DFT results

compound	symmetry	lab value	method	remark	theoretical band gap Eg [eV]
Ca2GaN4P	Pmn21, no. 31	-	HSE06	-	2.66
O4SiZn2-IV	-	O4SiZn2 (willemite, R-3): band gap = 5.4 eV	r²SCANh	-	4.34
O7Sm2Sn2	Fd-3m, no. 227	-	HSE06	4f levels left out	4.50
Ac2Ga2Te	R-3m, no. 166	-	HSE06	-	0.00
Sc6OsBi2	P-62m	-	r2SCAN	-	0.00
S4Sc2Zn thiospinel	-	band gap = 2.07 eV (powder, diffuse reflectance)	HSEsol	-	1.43
CdCu2Se2SiTe2	C2, no. 5	-	HSE06	-	1.32
BiMg2O6P	Cmcm, no. 63	-	HSE06	-	5.08